Within revTPSS, N<sub>2</sub>VW (#189) (remark: doubtful: it includes the strain energy of another functional's geometry) is found to have a formation energy from the elements of -0.8 eV/atom.
ordered Ga<sub>0.5</sub>Al<sub>0.5</sub>BSb<sub>2</sub> (#8) was studied in r²SCAN, where its average volume per atom equals 23 A^3/atom.
Within SOGGA, B<sub>2</sub>C<sub>2</sub>Mg (#58) is found to have an average volume per atom of 9 A^3/atom.
BiO<sub>8</sub>SbSc<sub>2</sub> (#65) was studied in PET-OMAD-S (machine-learned potential), where its average volume per atom equals 12 A^3/atom.
In experiments on HgNa2O2 (I4/mmm), the volume is 15.58 Å³/atom (diffraction). Within PBEsol, HgNa<sub>2</sub>O<sub>2</sub> (#139) is found to have an average volume per atom of 15 A^3/atom.
Within LAK, BaO<sub>3</sub>Sr<sub>3</sub> (#160) is found to have an average volume per atom of 28 A^3/atom.
P<sub>4</sub>Sr<sub>3</sub>Zn<sub>2</sub> (#12) was studied in PBEsol, where its average volume per atom equals 22 A^3/atom.
ordered Hg<sub>0.8</sub>Zn<sub>0.2</sub>S<sub>0.4</sub>Te<sub>0.6</sub> (#160) was studied in r²SCAN, where its minimum optical phonon frequency ω<sub>min</sub> at the Γ point (imaginary modes negative) equals 14.49 1/cm.
Within TPSS, CsY2TlSe4 (P-6m2) is found to have a formation energy from the elements of -1.7 eV/atom.
GeH<sub>3</sub>Cl (chlorogermane) (#36) (at 4.5 GPa) was studied in rev-vdW-DF2, where its minimum optical phonon frequency ω<sub>min</sub> at the Γ point (imaginary modes negative) equals 64.57 1/cm.
Experiment gives Na2O5S2 (P21/c) a formation enthalpy of -1478 kJ/mol. Na<sub>2</sub>O<sub>5</sub>S<sub>2</sub> (#11) was studied in BLYP (remark: doubtful: it includes the strain energy of another functional's geometry), where its formation energy from the elements equals -1.5 eV/atom.
baddeleyite-type NNbO (+1.5% biaxial strain in the (010) plane, other dimensions held) was studied in PBEsol, where its elastic strain energy equals 8.417 meV/atom and its avg. in-plane stress (+ = tension) equals 8.221 GPa.